Simulation summary

1. Cd6S2SeTe3 (Cm, monoclinic), +2% (001) biaxial strain, out-of-plane dimension fixed: HSEsol calculated direct band gap 1.058 eV
2. InGaB2As4 (Cm): HSE06 calculated direct band gap 0.892 eV, median of the optical transition energies 4.800 eV
3. α-B2O3 (P3121), started as P3121: PBE0 calculated direct band gap 9.469 eV
4. Ti6SiC2F6 (P-31m, trigonal): HSE06 calculated direct band gap 0.381 eV
5. MnO3Cl (Cmc21), at 2 GPa: HSE06+D3 calculated direct band gap 3.031 eV
6. Rb2TeBr2Cl2I2 (C2/m), -4.5% uniaxial strain along [010]: HSE06 calculated direct band gap 2.762 eV, directional harmonic mean hole mass ⟨1/m_h*⟩⁻¹ 1.477 m₀, E_strain 2.198 meV per atom, applied uniaxial stress (σ > 0 for tension) -0.352 GPa
7. LaIn2BiSe4 (P2/m, monoclinic), +2.4% (010) biaxial strain, out-of-plane dimension fixed: PBE0 calculated direct band gap 1.870 eV, median of the optical transition energies 4.170 eV
8. rutile magnesium fluoride (P42/mnm, tetragonal): GW (G0W0@PBEsol) calculated direct band gap 11.39 eV; vs observed: band gap 12.4 eV (reflectance)
9. β-antimony trioxide, under uniaxial strain of -2.25% in the [001] direction, other dimensions fixed: HSE06@PBE calculated direct band gap 2.715 eV; vs observed: Sb2O3 (Pccn): optical gap 3.32 eV (taking the transition as direct, at an unstated temperature, by diffuse reflectance, on a powder)
10. gallium(III) sulfide (I41md, tetragonal), -1% axial strain in the [001] direction: r²SCAN calculated direct band gap 3.136 eV; vs observed: unstrained Ga2S3 (Cc): band gap 3.2 eV
11. AuRhO2 (R-3m, rhombohedral), +3.6% shear deformation between [1-100] and [0001]: SCAN0 (remark: doubtful) calculated direct band gap 3.452 eV
12. Li2PbSnS2Se2 (P2, monoclinic): r²SCAN calculated direct band gap 2.357 eV
13. C4H5F3O3 (P-1, triclinic), at a pressure of 3 GPa: TPSSh calculated direct band gap 6.235 eV
14. Nb2MoO8 (Cmm2, orthorhombic), (001) plane strained biaxially by +2%: HSE06 calculated direct band gap 2.894 eV, mean in-plane normal stress in the tension-positive convention 9.693 GPa
15. cubic CsPbBr3 (Pm-3m): GW (G0W0@PBE) calculated direct band gap 2.579 eV
16. monoclinic zinc tungstate, +1% axial strain in the [001] direction: PBEsol calculated direct band gap 2.834 eV
17. anti-K2NiF4-type Ca4Bi2O, +3.6% shear deformation between [001] and [100]: HSE06 calculated direct band gap 1.806 eV, directional harmonic mean hole mass ⟨1/m_h*⟩⁻¹ 0.224 m₀, E_strain 2.937 meV per atom, shear stress component 0.975 GPa
18. chalcopyrite cadmium germanium arsenide, at a pressure of 0.5 GPa: GW (G0W0@HSE06) calculated direct band gap 0.676 eV; vs observed: CdGeAs2 (I-42d) at ambient pressure: band gap 0.57 eV
19. SrSnTeO6 (P312): WC calculated direct band gap 2.989 eV
20. Ca2LaNbO6 (P21/c, monoclinic), -1% axial strain in the [001] direction: r²SCAN calculated direct band gap 4.002 eV
21. Ca2Zr2S3O3 (Fmm2, orthorhombic): PBEsol calculated direct band gap 1.300 eV
22. strontium orthostannate (P42/ncm, tetragonal), -1% axial strain in the [001] direction: PBEsol0 calculated direct band gap 5.290 eV, median of the optical transition energies 11.39 eV; vs observed: unstrained Sr2SnO4 (Cmce): optical gap 4.6 eV (roughly, at an unstated temperature, by optical absorption)
23. Ge3Si3C2 (Pmm2, orthorhombic): HSE06 calculated direct band gap 0.509 eV
24. C4H5BrN2O (P-1, triclinic), -3% (001) biaxial strain, out-of-plane dimension fixed: HSE06+D3 calculated direct band gap 5.160 eV